First-principles data

AgGaGeSe4 (space group I-4); GW (G₀W₀@HSE06); calculated smallest direct gap: 2.585 eV; vs measured: Ag0.5Ga0.5Ge0.5Se2 (alloy, I-42d): band gap = 2.01 eV (UV-Vis diffuse reflectance)
HfW2C2 (space group R-3m); GGA-PBEsol; bulk modulus: 310 GPa
orthorhombic Sn₄PbS₂Se₃ (space group Imm2, No. 44), 2 GPa; r²SCAN; lowest optical phonon at the zone centre (negative if imaginary): -87.31 cm⁻¹
tetragonal Hf₃FeRh₂ (space group P4/mmm, No. 123); GGA-PBEsol (remark: without LO-TO splitting); highest zone-center phonon: 206 cm⁻¹
Zn3Se2Te (space group Imm2), -3% biaxial strain in the (001) plane; r²SCAN; calculated band gap: 1.54 eV
NaAgF2 (space group P63/mmc); GGA-PBEsol; shear modulus (Hill average): 13.87 GPa; Young's modulus (Hill average): 38.71 GPa; elastic constant C11: 78.07 GPa; elastic constant C12: 43.52 GPa; elastic constant C13: 54.79 GPa
hexagonal TaNi₅ (space group P6̄2m, No. 189); GGA-PBEsol; bulk modulus: 241 GPa
H (space group Pa-3), at 4 GPa; vdW-DF; volume: 7.3 Å³ per atom
cubic MgTiCu₄ (space group F4̄3m, No. 216); PET-MAD-S 1.6 (machine-learned potential); volume: 13.5 Å³ per atom
orthorhombic Na₃Ba₂CaP₂As (space group Amm2, No. 38), with the lattice vectors of Na₃Ba₂CaP₂Sb; r²SCAN; static dielectric constant: 23.4
Na2LiRhCl6 (space group R3), +1.6% uniaxial strain along [0001]; r²SCAN; volume: 23.9 Å³ per atom
monoclinic ordered Al₀.₂₅In₀.₇₅Te₂ (space group Cm, No. 8); r2SCAN+D3(BJ); mean distance from the Te site to its first shell of neighbours: 2.838 Å
rutile GeO2 (space group P42/mnm), +1.6% uniaxial strain along [001], other dimensions held; r²SCAN; energy relative to the unstrained cell: 3.807 meV/atom; uniaxial stress, positive in tension: 8.767 GPa
rhombohedral TiMoC₂ (space group R3m, No. 160); BLYP; volume: 10.7 Å³ per atom
YAlO3 (space group P3m1), -3% biaxial strain in the (0001) plane; PBEsol on HSE06 bands+SOC; electron mobility at 300 K (mean over directions): 90.56 cm²/(V s); electron mobility at 300 K (in the strained plane, on average): 107.9 cm²/(V s); electron mobility at 300 K (normal to the strained plane): 55.89 cm²/(V s)
orthorhombic NbB₄ (space group Immm, No. 71); HSE; calculated band gap: 0.00 eV
trigonal MoSi₂C₃ (space group P3m1, No. 156); HSE; bulk modulus: 235 GPa
rhombohedral antimony tritelluride; rVV10 (remark: without LO-TO splitting); highest zone-center phonon: 155 cm⁻¹; vs measured: highest zone-centre phonon = 165 cm⁻¹ (rhombohedral, Raman spectroscopy)
orthorhombic ordered Hf₁.₅ZrTi₀.₅Sn (space group Fmmm, No. 69); GAM; formation energy: -0.28 eV per atom
SrCuZn2Ga (space group Imm2); HSE; volume: 20.2 Å³ per atom
monoclinic CuAlSeTe (space group Cc, No. 9); HSE; calculated band gap: 2.18 eV
orthorhombic Fe₂Co (space group Cmmm, No. 65); HISS; calculated band gap: 0.00 eV
orthorhombic NbMo₄Si (space group Amm2, No. 38), uniaxial strain ε = +2% along [001]; r²SCAN (remark: without LO-TO splitting); highest zone-center phonon: 317 cm⁻¹
KAgSnCl6 (space group P312); DFT-LDA; electron effective mass: 0.70 electron masses
MgGaAlSe2Te2 (space group P1); GGA-PBEsol (remark: doubtful); electron effective mass: 0.38 electron masses
hexagonal RuZn₂Ge (space group P6₃/mmc, No. 194); LDA+SOC; calculated band gap: 0.00 eV
MgLaPd2Al (space group I-4m2); MACE-MPA-0 (machine-learned potential); lowest optical phonon at the zone centre (negative if imaginary): 69.36 cm⁻¹
monoclinic Ag₂CdGeS₃Se (space group Cm, No. 8); DFT-LDA; lowest optical phonon at the zone centre (negative if imaginary): 30.49 cm⁻¹
Ta3TiV2Cu2 (space group Pmm2); BEEF-vdW; formation energy: 0.13 eV per atom
tetragonal ordered Cs₀.₅Li₀.₅I (space group P4/nmm, No. 129), uniaxial strain ε = -1.5% along [001]; GGA-PBEsol (remark: without LO-TO splitting); highest zone-center phonon: 336 cm⁻¹
tetragonal Cs₂SnBr₄I₂ (space group I4/mmm, No. 139); PET-OMat-S+D3(BJ) (machine-learned potential); elastic constant C44: 8.09 GPa; Poisson's ratio (Hill average): 0.296; longitudinal speed of sound in a polycrystal: 2.097 km/s; transverse speed of sound in a polycrystal: 1.128 km/s; elastic Debye temperature: 110.5 K
orthorhombic Zr₃Mo (space group Immm, No. 71); EAM (force field); volume: 20.7 Å³ per atom